Crystal; Symmetry; Case; Method; Remark; Result; measured
ordered In0.5Ga0.5As; Cm; -; PBEsol; -; formation energy -0.22 eV atom⁻¹; -
Mn2Cu7P3 (manganese copper phosphide); P-3c1; -; PBE; -; mean atomic volume 12.7 Å³/atom; -
LuIn2Ga; P4/mmm; -0.8% uniaxial strain along [100]; WC; -; "density of electronic states g(E) within roughly 0.2 eV on either side of the Fermi level 0.402 states/eV per atom; average Fermi velocity 7.348 10⁵ m/s"; -
BaCa2Sn3O9 (barium calcium tin oxide); P4/mmm; -; PBEsol; -; "density 5.950 g/cm^3; mean NN distance 2.186 Å; cell parameter a 4.058 Å; c-axis length 12.16 Å; average of the 12 shortest interatomic distances from the Ca site 2.845 Å"; -
Co-Pt-Pd-Ni compound CoPtPdNi; Pmmm; -; PBE; -; "cell parameter a 3.636 Å; lattice constant b 3.819 Å; c-axis length 3.858 Å; density 12.99 g/cm^3; mean NN distance 2.637 Å"; -
NbReS4 (niobium rhenium sulfide); -; sheet; PBE; -; theoretical Eg^dir 1.527 eV; -
Pd3Bi2Te2; R-3m; -; PBEsol; -; frequency of the lowest Γ-point optical mode (negative values denote imaginary frequencies) -39.20 cm⁻¹; -
SbB5P6; Amm2; -; PBE+D2; doubtful: it includes the strain energy of another functional's geometry; formation energy 0.45 eV atom⁻¹; -
moganite (SiO2); -; -; PBEsol; -; theoretical bandgap energy 5.67 eV; SiO2 (P3221): optical gap 8.5 eV (the onset of absorption, not the exciton's peak, at 80 K, by optical absorption, on a single crystal)
HfGe4SiN8; R3m; -; r2SCAN; -; "cell parameter a 5.893 Å; c-axis length 14.32 Å; density 7.045 g/cm^3; mean NN distance 1.929 Å; distance from nitrogen to the closest atom in its first coordination shell 1.883 Å; distance from nitrogen to the furthest atom in its first coordination sphere 2.037 Å"; -
TiVO4 (titanium vanadium oxide); Pmn2_1; -; vdW-DF; -; "density of electronic states g(E) within roughly 0.4 eV on either side of the Fermi level 0.346 states/eV per atom; DOS spin polarization near EF 97.66 %; largest on-site spin moment 1.022 Bohr magnetons"; -
TiV2NbO8 (titanium vanadium niobium oxide); C2/m; -; PET-OMat-S (machine-learned potential); -; frequency of the lowest Γ-point optical mode (negative values denote imaginary frequencies) -858.6 cm⁻¹; -
VTaO4 (vanadium tantalum oxide); Cmc2_1; -; MACE-MPA-0 (machine-learned potential); -; frequency of the lowest Γ-point optical mode (negative values denote imaginary frequencies) 33.77 cm⁻¹; -
HfSnS4; P3m1; +1% biaxial strain in the (0001) plane; PBE+D3(BJ); -; electron effective mass 0.57 m0; -
fluorite-type LuH2; Fm-3m; -; r2SCAN; -; formation energy -0.77 eV atom⁻¹; formation enthalpy -208 kJ/mol
BaPI; Cc; +2.4% biaxial strain in the (010) plane, other dimensions held; PW91; -; "elastic strain energy 8.590 meV/atom; mean biaxial stress (tension positive) 1.436 GPa"; -
SnSeTe; P3m1; -; LDA; -; formation energy -0.22 eV atom⁻¹; -
In2AlN2As; P3m1; -; PET-OMat-S (machine-learned potential); -; frequency of the lowest Γ-point optical mode (negative values denote imaginary frequencies) 31.89 cm⁻¹; -
ordered Sc0.4In0.4Al0.2N; R3m; -; LAK; -; hole eff. mass (directional harmonic avg.) 0.602 m0; -
Sb3In2GaSe6Te3; -; sheet; PBEsol; doubtful; electron affinity 4.20 eV; -
BiSbSeTe2; -; sheet, +1.6% uniaxial strain in its plane, at right angles to a shortest lattice vector; PBEsol; -; hole eff. mass (directional harmonic avg.) 0.499 m0; -
Pt3Ni3GeSi2; I-4m2; -; PBE; -; density of electronic states g(E) within roughly 0.2 eV on either side of the Fermi level 0.314 states/eV per atom; -
La-In compound LaIn3; Pm-3m; -; PBEsol; doubtful; average Fermi velocity 5.820 10⁵ m/s; -
Sr-In-Ag compound SrIn2Ag; P4/mmm; uniaxial [100] strain of -1.5%; PBEsol; -; "c-axis length 7.944 Å; density 7.206 g/cm^3; mean NN distance 3.075 Å; distance from strontium to the closest atom in its first coordination shell 3.433 Å; distance from strontium to the furthest atom in its first coordination sphere 3.972 Å; average lateral strain 0.417 %"; -
Al3PAs2; Cc; -; PBE+D3; doubtful: it includes the strain energy of another functional's geometry; formation energy -0.53 eV atom⁻¹; -
Se2MoO9; Cmmm; at 3 gigapascals; PBEsol; -; "cell parameter a 6.840 Å; lattice constant b 12.26 Å; c-axis length 3.663 Å; density 4.303 g/cm^3; mean NN distance 1.803 Å; distance from selenium to the closest atom in its first coordination shell 1.777 Å"; -
ordered Hg0.25Zn0.75S; P-4m2; +2.4% (001) biaxial strain; CHGNet 0.3.0 (machine-learned potential); -; mean atomic volume 22.1 Å³/atom; -
Sr-Pd compound SrPd; Cmcm; -; LDA; doubtful; average Fermi velocity 3.189 10⁵ m/s; -
Ta2HfC3 (tantalum hafnium carbide); I4/mmm; -; PBEsol; -; frequency of the lowest Γ-point optical mode (negative values denote imaginary frequencies) 138.8 cm⁻¹; -
LiBiTi2O6; Pmm2; -; SevenNet-0 (machine-learned potential); -; mean atomic volume 13.7 Å³/atom; -
Li-In-Bi compound Li2InBi; Fm-3m; at 2 gigapascals; PET-OMat-S (machine-learned potential); -; "isotropic shear modulus μ (Hill approximation) 20.64 GPa; E_VRH 53.42 GPa; elastic constant C11 75.99 GPa; elastic constant C12 26.94 GPa; elastic constant C44 18.38 GPa; Hill-averaged Poisson ratio 0.294"; -
Pt-Al compound PtAl2; I4/mmm; -1% (001) biaxial strain; PET-OMat-S (machine-learned potential); -; mean atomic volume 15.1 Å³/atom; unstrained PtAl2 (Fm-3m): volume 17.20 Å³/atom (diffraction)